Crystal, Space group, Theory, Volume per atom [A^3/atom], lab value
CdZnSiTe4, I-4, HSEsol, 31.5, -
CaPb2TeO6, P21/c, r2SCAN, 14.4, -
YMgNi₂Ga₂, "P6/mmm, #191", r2SCAN, 16.4, -
alpha-Na₃AlH₆, -, r2SCAN, 11.2, volume = 11.48 Å³/atom (diffraction)